Formula	Symmetry	System	Theory	Remark	Result	lab value
ScGaN2	R-3m	-	PET-MAD-S 1.6 (machine-learned potential)	-	volume per atom 10.3 A^3/atom	-
PtIr3Ge2Si2	Amm2, #38	with the lattice vectors of PtNi3Ge2Si2	PBE	-	density of electronic states g(E) within roughly 0.2 eV on either side of the Fermi level 0.600 states/eV per atom	-
33R-silicon carbide	-	uniaxial strain ∥ [0001]: +1.6%, transverse dimensions constant	PBEsol	-	mean nearest-neighbour distance 1.891 angstrom; d_min(C–first shell) 1.890 angstrom; longest C bond length in the first coordination shell 1.917 angstrom	-
SnPt2Se6	-	nanosheet	PBE	-	conduction band minimum below the vacuum level 4.37 eV	-
Hf2PtNiGe2	P-4m2	+2% biaxial strain in the (001) plane	GW (G₀W₀@PBE)	-	calculated direct band gap 1.020 eV	-
SrZnSi3	I4mm	-	PET-MAD-S 1.6 (machine-learned potential)	without LO-TO splitting	top zone-centre optical mode 348 1/cm	-
ordered In0.2Ga0.8P	Imm2, #44	+4.5% uniaxial deformation along [100]	GFN1-xTB (tight binding)	-	volume per atom 23.4 A^3/atom	-
MgZnO2	Pmma	-1% biaxial strain in the (100) plane	PBE+D3(BJ)	-	calculated bandgap 1.64 eV	MgZnO2 (alloy, P63mc): band gap 4.5 eV (film)
SnGeSeTe	-	nanosheet	PET-OMat-S (machine-learned potential)	doubtful: it includes the strain energy of another functional's geometry	ΔE_f -0.21 eV atom⁻¹	-
Al3P2As	I-4m2, #119	-	PBEsol	-	calculated bandgap 1.36 eV	-
CaCuV4O12	P-1	-1.5% biaxial strain in the (001) plane	PBE	doubtful	direction-averaged hole mass m_h (harmonic mean) 3.917 m_0	-
CuO (cupric oxide)	P4_2/mmc, #131	under 8 GPa pressure	vdW-DF-cx	-	density of electronic states g(E) within roughly 0.2 eV on either side of the Fermi level 0.569 states/eV per atom; mean Fermi speed 2.906 10⁵ m/s	-
ZrNbRu2Si2	Pm, #6	+2% uniaxial deformation along [100]	PBE	-	volume per atom 15.5 A^3/atom	-
CrNb2CN2	Imm2	-	LDA	-	density of electronic states g(E) within roughly 0.2 eV on either side of the Fermi level 0.470 states/eV per atom; degree of spin polarisation around E_F 4.53 %; maximum local spin moment 1.640 Bohr magnetons	-
rhombohedral barium titanate	-	-0.8% equibiaxial strain in (10-10)	PBE	-	min. optical phonon freq. at Γ (imag. as negative) 156.0 1/cm	-
InLiH2F2	R3m, #160	-	optB88-vdW	-	ΔE_f -1.37 eV atom⁻¹	-
NiClI	-	sheet, -1.2% biaxial strain in its plane	PBEsol	doubtful	work function Φ 4.66 eV	-
Ba3B2N4 (barium nitridoborate)	P2_12_12_1, #19	+2.4% equibiaxial strain in (001), other strain components zero	PBEsol	doubtful: the result may have an error that comes from the set-up or the analysis	electron band mass 0.68 m_0	-
FeBC	P6_3mc, #186	-	LAK	-	magnetic moment per atom 1.00 μB/atom	-
Pb3LaTa3O12	R3m, #160	+1% uniaxial deformation along [0001]	PBEsol	-	calculated bandgap 2.92 eV	-
ordered SnS0.2Se0.8	R-3m, #166	+1% equibiaxial strain in (0001)	LDA	-	volume per atom 25.4 A^3/atom	-
LiBiSe3	R-3c	-	r2SCAN+D4	-	density of electronic states g(E) within roughly 0.2 eV on either side of the Fermi level 0.483 states/eV per atom	-
MnPdPtCo	P4mm, #99	-	PBEsol	-	magnetic moment per atom 1.39 μB/atom	-
ordered In0.5Ga0.5N	P3m1, #156	-	PBEsol	-	bulk modulus K 153 GPa	-